r²SCAN gives cubic BaTiO3 (space group Pm-3m) (+0.5% uniaxial strain along [110]) (remark: without LO-TO splitting) a highest optical phonon frequency at Γ of 472 cm-1. As measured, unstrained BaTiO3 (P4mm) has a highest zone-centre phonon of 515 cm⁻¹ (single crystal, Raman).

vdW-DF2 gives O2Si (space group #180) (+1% [0001] uniaxial strain, lateral dimensions fixed) (remark: without LO-TO splitting) a highest optical phonon frequency at Γ of 1115 cm-1. In the lab, unstrained O2Si (rutile (stishovite), P42/mnm) shows a highest zone-centre phonon of 967 cm⁻¹ (Raman scattering).

GGA-PBE gives NbAg3 (space group Pm-3m) (on the lattice of VAg3) (remark: without LO-TO splitting) a highest optical phonon frequency at Γ of 154 cm-1.

r²SCAN gives Li2O2Pd (space group #71) (remark: without LO-TO splitting) a highest optical phonon frequency at Γ of 623 cm-1.

LDA predicts that MgSe2Zn (space group #156) (remark: doubtful; without LO-TO splitting) has a highest optical phonon frequency at Γ of 296 cm-1.

PET-MAD-S 1.6 (machine-learned potential) gives GaIn2P3 (space group #119) (-3% biaxial strain parallel to (110)) (remark: without LO-TO splitting) a highest optical phonon frequency at Γ of 351 cm-1.

GGA-PBE predicts that Ag2Br4Pd (space group #123) (remark: without LO-TO splitting) has a highest optical phonon frequency at Γ of 253 cm-1.

GGA-PBE gives MgCdZnTe3 (space group P3m1) (remark: without LO-TO splitting) a highest optical phonon frequency at Γ of 272 cm-1.

r²SCAN predicts that half-Heusler LuNiSb (space group F-43m) (remark: without LO-TO splitting) has a highest optical phonon frequency at Γ of 189 cm-1.

vdW-DF-cx gives MgGeO2 (space group P4/nmm) (remark: without LO-TO splitting) a highest optical phonon frequency at Γ of 720 cm-1.

SevenNet-0 (machine-learned potential) gives WC-type NNb (space group #187) (+2.25% biaxial strain in (0001), no Poisson relaxation) (remark: without LO-TO splitting) a highest optical phonon frequency at Γ of 535 cm-1.

PET-OMat-S (machine-learned potential) gives C3Nb2Ta2 (space group #139) (remark: without LO-TO splitting) a highest optical phonon frequency at Γ of 710 cm-1.

r²SCAN gives LaRbS2 (space group #166) (+1.2% biaxial strain parallel to (10-10)) (remark: without LO-TO splitting) a highest optical phonon frequency at Γ of 240 cm-1.

PET-OMat-S (machine-learned potential) predicts that CrN5Nb4 (space group #139) (remark: not the ground state; without LO-TO splitting) has a highest optical phonon frequency at Γ of 568 cm-1.

GGA-PBE predicts that GaMoTa2 (space group #225) (remark: without LO-TO splitting) has a highest optical phonon frequency at Γ of 202 cm-1.

MACE-MPA-0 (machine-learned potential) gives HfO9Pb3Sn2 (space group #65) (remark: without LO-TO splitting) a highest optical phonon frequency at Γ of 746 cm-1.

r²SCAN gives Cl2Sr (space group #58) (lattice parameters set to CaCl2 values) (remark: without LO-TO splitting) a highest optical phonon frequency at Γ of 266 cm-1.

MACE-MPA-0 (machine-learned potential) gives Al3CoCu3 (space group #44) (remark: without LO-TO splitting) a highest optical phonon frequency at Γ of 326 cm-1.

PET-OMAD-S (machine-learned potential) predicts that Cd6S5Se (space group #164) (remark: without LO-TO splitting) has a highest optical phonon frequency at Γ of 260 cm-1.

GGA-PBE predicts that As2Pd2Sr (space group #139) (under 2 GPa) (remark: without LO-TO splitting) has a highest optical phonon frequency at Γ of 210 cm-1.

PET-OMat-S (machine-learned potential) predicts that AsGaInN (space group #25) (remark: without LO-TO splitting) has a highest optical phonon frequency at Γ of 424 cm-1.

PET-OMat-S (machine-learned potential) predicts that AlAsGaN (space group #156) (lattice parameters set to GaAlNP values) (remark: without LO-TO splitting) has a highest optical phonon frequency at Γ of 713 cm-1.

GFN1-xTB (tight binding) predicts that GaInN2 (space group #156) (ε_[1-100] = +0.75%, uniaxial) (remark: without LO-TO splitting) has a highest optical phonon frequency at Γ of 464 cm-1.

GGA-PBE gives C2Sr-II (-3% [001] uniaxial strain, lateral dimensions fixed) (remark: without LO-TO splitting) a highest optical phonon frequency at Γ of 1874 cm-1. In experiments on unstrained C2Sr (I4/mmm), the highest zone-centre phonon is 1850 cm⁻¹ (powder).